DFT results

Calculations on PbSi4C4Sn (Imm2) with r2SCAN+rVV10 (remark: doubtful: it includes the strain energy of another functional's geometry) yield a formation energy of 0.21 eV per atom. With SevenNet-l3i5 (machine-learned potential), we obtain for TaSnS2Te2 (Imm2, orthorhombic) (remark: doubtful: it relaxed to a cell whose proportions differ from the given one's by over 8%) a formation energy of -0.51 eV per atom. With SCAN, we obtain for Sn2ZrTiO6 (R3m, rhombohedral) (remark: doubtful: it includes the strain energy of another functional's geometry) a formation energy of -2.61 eV per atom. Calculations on Ir3NiSi8 (Pmmm, orthorhombic) with PBEsol yield a formation energy of -0.55 eV per atom. With PBE+U, we obtain for LaBi3Fe4O12 (Pm, monoclinic) a formation energy of -1.97 eV per atom. Calculations on ZrHfO4 (R-3m, rhombohedral) with PBE yield a formation energy of -3.45 eV per atom. With PBE, we obtain for Cs2RbLaCl6 (Fm-3m) a formation energy of -2.21 eV per atom. With revTPSS, we obtain for RuIrGeSi (P4mm, tetragonal) (remark: doubtful: it includes the strain energy of another functional's geometry) a formation energy of -0.42 eV per atom. Calculations on CrCo3C3 (P63/mmc) with PBE yield a formation energy of 0.24 eV per atom. With PET-OMAD-S (machine-learned potential), we obtain for Si5C3 (P-43m, cubic) a formation energy of 0.13 eV per atom. Calculations on Mn5Sn3 (P6_3/mcm, hexagonal) with MS2 (remark: doubtful: it includes the strain energy of another functional's geometry) yield a formation energy of 0.06 eV per atom. With PBE, we obtain for TiWCo4 (F-43m, cubic) a formation energy of -0.11 eV per atom. Calculations on HfSnSe4 (Cmmm) with PBEsol yield a formation energy of -0.66 eV per atom. Calculations on CdZnPt2F12 (P-1, triclinic) with r²SCAN (remark: doubtful: it includes the strain energy of another functional's geometry) yield a formation energy of -1.91 eV per atom. With PBE, we obtain for monostrontium ruthenate (I4/mcm, tetragonal) a formation energy of -1.80 eV per atom. With PBEsol, we obtain for Y2Sc4InN7 (R3m, rhombohedral) (remark: doubtful: it includes the strain energy of another functional's geometry) a formation energy of -1.89 eV per atom. Calculations on Ge3Si3N8 (P-6, hexagonal) with PBE (remark: doubtful) yield a formation energy of -0.56 eV per atom. Calculations on MoNbCN (R3m) with PBE yield a formation energy of -0.46 eV per atom. Experimentally, K2SnBr6 (P21/c) has a formation enthalpy of -1214 kJ/mol, or -1.398 eV per atom (at 298 K, by solution calorimetry). Calculations on potassium hexabromostannate(IV) (P2_1/c, monoclinic) with PET-MAD-S 1.6 (machine-learned potential) yield a formation energy of -1.50 eV per atom. Calculations on Ni13Ga8Ge (C2/m, monoclinic) with PBE yield a formation energy of -0.37 eV per atom. With PBEsol, we obtain for CoRhNiAl3 (P4mm, tetragonal) a formation energy of -0.78 eV per atom. With SevenNet-0 (machine-learned potential), we obtain for In3GaN4 (Cc, monoclinic) a formation energy of -0.06 eV per atom. Calculations on Ag2IBr (Imma, orthorhombic) with PBE yield a formation energy of -0.33 eV per atom. With PBE+D3(BJ), we obtain for AuInSSe (P3m1, trigonal) a formation energy of -0.20 eV per atom.